Computed values

compound	space group	experiment	theory	computed electronic band gap [eV]
cubic KGeCl3 (potassium germanium chloride)	P213, no. 198	-	r²SCAN+rVV10	4.09
K2NaVO4	C2/m	-	HSE	5.46
hexagonal LaMgPTe	P63mc, no. 186	-	HSE	1.45
Tl4Bi3Cu3O8	P1	-	r²SCAN+rVV10	1.24
Li3InP2	I-42d	Li3InP2 (I41/acd): band gap 1.99 eV (powder, UV-Vis reflectance)	HSE	2.06
monoclinic LiBeF3 (lithium trifluoroberyllate)	P21/c, no. 14	-	r²SCAN0	12.20
tetragonal La2InSn2	P4/mbm, no. 127	-	r²SCAN	0.00
hexagonal W4MoC5	P-6m2, no. 187	-	r²SCAN	0.00
cubic Li3TaTe4	P-43m, no. 215	-	r²SCAN	2.02
antiperovskite La3SnN	-	-	HSE	0.00
monoclinic Hg2TeI2	Cc, no. 9	-	HSE	2.31
Dion–Jacobson CsLaTa2O7	-	-	HSE	3.83